DFT results

DFT-PBEsol gives c-BN (-3% axial strain in the [110] direction) (remark: without LO-TO splitting) a top zone-centre optical mode of 1117 cm⁻¹. As measured, unstrained BN (zinc blende, F-43m) has a highest zone-centre phonon of 1055 cm⁻¹ (UV Raman).

DFT-PBEsol predicts that MgTiSe3 [R-3] (remark: without LO-TO splitting) has a top zone-centre optical mode of 300 cm⁻¹.

DFT-PBEsol predicts that CaGaGeH [P3m1] (remark: without LO-TO splitting) has a top zone-centre optical mode of 1187 cm⁻¹.

DFT-PBEsol predicts that TaTiMo [I4mm] (remark: without LO-TO splitting) has a top zone-centre optical mode of 241 cm⁻¹.

optB88-vdW predicts that WC-type ZrS (remark: without LO-TO splitting) has a top zone-centre optical mode of 315 cm⁻¹.

PET-OMAD-S (machine-learned potential) gives ScGa2AlN4 [Cmmm] (remark: without LO-TO splitting) a top zone-centre optical mode of 651 cm⁻¹.

PET-OMAD-S (machine-learned potential) predicts that CdZnO2 [P3m1] (remark: without LO-TO splitting) has a top zone-centre optical mode of 532 cm⁻¹.

DFT-PBEsol gives NaTaN2 [R-3m] (remark: without LO-TO splitting) a top zone-centre optical mode of 665 cm⁻¹.

SevenNet-0 (machine-learned potential) predicts that Ag2InGe [P4/mmm] (remark: without LO-TO splitting) has a top zone-centre optical mode of 119 cm⁻¹.

PET-OMAD-S (machine-learned potential) gives L21 ZrCu2Al (remark: without LO-TO splitting) a top zone-centre optical mode of 255 cm⁻¹.

DFT-r2SCAN gives CuAl2-type AgIn2 (remark: without LO-TO splitting) a top zone-centre optical mode of 162 cm⁻¹.

AM05 predicts that rock-salt TiC [Fm-3m] (P = 6 GPa) (remark: without LO-TO splitting) has a top zone-centre optical mode of 568 cm⁻¹.

DFT-PBEsol predicts that CoCu2Al [P4/mmm] (remark: without LO-TO splitting) has a top zone-centre optical mode of 327 cm⁻¹.

DFT-r2SCAN gives HfZr2N3 [P-3m1] (remark: without LO-TO splitting) a top zone-centre optical mode of 519 cm⁻¹.

PET-OMat-S (machine-learned potential) gives NiAg2Al [F-43m] (remark: without LO-TO splitting) a top zone-centre optical mode of 219 cm⁻¹.

DFT-PBEsol predicts that Hf2CO [R3m] (remark: without LO-TO splitting) has a top zone-centre optical mode of 635 cm⁻¹.

PET-MAD-S 1.6 (machine-learned potential) gives LiBC [P63/mmc] (P = 6 GPa) (remark: without LO-TO splitting) a top zone-centre optical mode of 1117 cm⁻¹. In the lab, LiBC (P63/mmc) at ambient pressure shows a highest zone-centre phonon of 1172 cm⁻¹ (powder, 295 K, micro-Raman).

DFT-PBEsol gives LuYO3 [P3m1] (lattice fixed to that of LaYO3) (remark: without LO-TO splitting) a top zone-centre optical mode of 460 cm⁻¹.

DFT-PBEsol gives AlBNAs [R3m] (remark: without LO-TO splitting) a top zone-centre optical mode of 864 cm⁻¹.

DFT-PBEsol gives NaHg2 [P6/mmm] (remark: without LO-TO splitting) a top zone-centre optical mode of 127 cm⁻¹.

DFT-PBEsol predicts that NaNS3 [R-3c] (remark: without LO-TO splitting) has a top zone-centre optical mode of 814 cm⁻¹.

MACE-MPA-0 (machine-learned potential) predicts that hcp Lu (under biaxial strain of +2% in the (0001) plane) (remark: without LO-TO splitting) has a top zone-centre optical mode of 67 cm⁻¹.

PET-OMAD-S (machine-learned potential) gives Cu3Au-type PtCu3 (P = 1.5 GPa) (remark: without LO-TO splitting) a top zone-centre optical mode of 239 cm⁻¹.

DFT-PBEsol predicts that BeO [F-43m] (remark: without LO-TO splitting) has a top zone-centre optical mode of 726 cm⁻¹. In the lab, BeO (bromellite, P63mc) shows a highest zone-centre phonon of 1097 cm⁻¹ (Raman).